When PdHfTe2S2 (space group No. 10) is calculated with HSE, the calculated VBM–CBM gap is 0.00 eV. When Pd5PtGe2Si (space group No. 6) is calculated with WC, the calculated VBM–CBM gap is 0.00 eV. We ran TPSS on zirconium silicate (ZrSiO4) (space group No. 115) and found that its calculated VBM–CBM gap is 2.26 eV. As measured, ZrSiO4 (body-centred tetragonal, I41/amd) has a band gap of 6.5 eV (approximate experimental value). When lanthanum niobate (LaNbO4) (space group No. 115) (at 4 GPa) is calculated with GGA-PBEsol, the calculated VBM–CBM gap is 1.36 eV. As measured, LaNbO4 (C2/c) has an optical gap of 4.35 eV (from a fit that allows for excitons, at an unstated temperature, by diffuse reflectance, on a powder). When Al2InF9 (space group No. 123) is calculated with HSE06@PBE, the calculated VBM–CBM gap is 6.82 eV. When layered perovskite TiLaKO4 (+1.6% biaxial strain in the (001) plane) is calculated with LDA, the calculated VBM–CBM gap is 2.32 eV. As measured, unstrained TiLaKO4 (P4/nmm) has a band gap of 4.09 eV (powder). When tetragonal potassium hydrogen difluoride is calculated with HSE06@PBE, the calculated VBM–CBM gap is 9.11 eV. When LaLuO3 (space group Pnma) (+2% uniaxial strain along [001]) is calculated with PBE0@PBE, the calculated VBM–CBM gap is 8.17 eV. In experiments on LaLuO3 (Pnma), the optical gap is 5.6 eV (at an unstated temperature, on a single crystal).